Formula	Space group	Case	Method	Remark	Result	observed
In2Si2TeS5	Cm	-	HSE06+D3(BJ)	-	harmonic mean of the directional hole effective masses 0.710 mₑ; G_Hill 22.33 GPa; Young's modulus E in the Hill approximation 56.31 GPa; highest phonon frequency at q = 0 for the cell used in the calculation 592.0 cm⁻¹; InSiTe3–InSiS3 mixing energy (P-31m endmembers as reference) 15.98 meV atom⁻¹; VRH Poisson's ratio 0.261	-
VCo	Pm-3m	-	MS1	-	magnetic moment 1.00 Bohr magnetons per atom	-
In2BiS	R-3m	-	HSE06 hybrid DFT	doubtful: it relaxed to a cell whose proportions differ from the given one's by over 8%	calculated energy band gap 0.00 eV	-
InGa2AlAs4	Pmm2	-	DFT (PBEsol)	-	calculated energy band gap 0.42 eV	-
LaPdMnGe2	I-4m2	-	SevenNet-0 (machine-learned potential)	-	G_Hill 25.14 GPa; Young's modulus E in the Hill approximation 68.21 GPa; stiffness matrix element C11 108.8 GPa; stiffness matrix element C12 58.94 GPa; stiffness matrix element C13 67.50 GPa; stiffness matrix element C33 108.9 GPa	-
Ti3Cu2	I4/mmm	-	HSEsol	-	density of states within about 0.2 eV of the Fermi energy 0.774 states/eV per atom	-
Cs2Pd3Se4	Fmmm	-	r2SCAN meta-GGA	without LO-TO splitting	maximum zone-center phonon frequency (no LO-TO splitting) 244 cm⁻¹	-
HgGa4Sb4Te	R3m	uniaxial strain ε = +1% along [11-20]	PET-OMat-S (machine-learned potential)	without LO-TO splitting	maximum zone-center phonon frequency (no LO-TO splitting) 208 cm⁻¹	-
ordered Mg0.2Zn0.8Te0.4Se0.6	Cm	-	r2SCAN meta-GGA	-	theoretical density 5.017 g cm⁻³; nearest-neighbor distance averaged over all atoms 2.510 Å; a-axis lattice constant 21.65 Å; cell length b 4.183 Å; lattice constant c 5.905 Å; β (conventional cell) 105.6 degrees	-
Fe5SiAs	P4/mmm	under biaxial strain of -3% in the (001) plane, other dimensions fixed	HSE06 hybrid DFT	-	density of states within about 0.2 eV of the Fermi energy 0.324 states/eV per atom; spin polarization around the Fermi energy -10.96 %; maximum local spin moment 2.667 Bohr magnetons	-
ordered KBeAs0.25P0.75	Imm2	-	HSE06 hybrid DFT	-	calculated energy band gap 1.63 eV	-
Zr2VFe3	R-3m	under an applied pressure of 12 GPa	MACE-MPA-0 (machine-learned potential)	-	lowest Γ-point phonon frequency excluding acoustic modes (imaginary reported as negative) 129.0 cm⁻¹	-
Mo2N	R-3m	under an applied pressure of 8 GPa	HISS+SOC	-	atomic volume 11.4 Å³ per atom	Mo2N (I41/amd) at ambient pressure: volume = 11.76 Å³/atom (diffraction)
LaNiCu2	R-3m	-	r2SCAN meta-GGA	-	basal-plane ρλ 9.450 10⁻¹⁶ Ω m²; c-axis resistivity scaling figure of merit (ρ0λ) 18.11 10⁻¹⁶ Ω m²	-
ordered K1.5Na1.5H2F	Cm	-	DFT (PBEsol)	-	static relative permittivity 15.9	-
CsRbAgSb	Ama2	biaxially strained by +3% in the (001) plane	DFT (PBEsol)	without LO-TO splitting	maximum zone-center phonon frequency (no LO-TO splitting) 183 cm⁻¹	-
Y2CrN	R-3m	biaxially strained by +3% in the (0001) plane	PBEsol+DMFT	-	maximum PM-phase persistent d-shell moment 4.763 Bohr magnetons; largest instantaneous d-shell magnetic moment 4.792 Bohr magnetons	-
RbTaF6	Fm-3m	+3% uniaxial strain along [111]	DFT (PBEsol)	-	atomic volume 26.2 Å³ per atom	-
MgHf2Sn	P4/mmm	-	r2SCAN meta-GGA	-	density of states within about 0.2 eV of the Fermi energy 0.674 states/eV per atom; mean Fermi velocity ⟨vF⟩ 4.983 10⁵ m/s; G_Hill 55.61 GPa; Young's modulus E in the Hill approximation 140.4 GPa; stiffness matrix element C11 145.8 GPa; stiffness matrix element C12 81.78 GPa	-
Zr8AgAuIn2	C2/m	biaxially strained by +2% in the (001) plane	PET-MAD-S 1.6 (machine-learned potential)	doubtful: it relaxed to a cell whose proportions differ from the given one's by over 8%	lowest Γ-point phonon frequency excluding acoustic modes (imaginary reported as negative) 49.03 cm⁻¹	-
Ag2CuPS4	I-4	-	r2SCAN+D3(BJ)	-	electron effective mass m* 0.23 mₑ	-
VPd2Cu	P4/mmm	-	DFT (PBEsol)	-	ΔEf -0.20 eV per atom	-
AgTi4	I4/mmm	-	PET-OMat-S (machine-learned potential)	without LO-TO splitting	maximum zone-center phonon frequency (no LO-TO splitting) 253 cm⁻¹	-
Be3Hg2ZnS6	P3m1	-1.2% biaxial strain in the (0001) plane	HSE06 hybrid DFT	-	calculated energy band gap 0.95 eV	-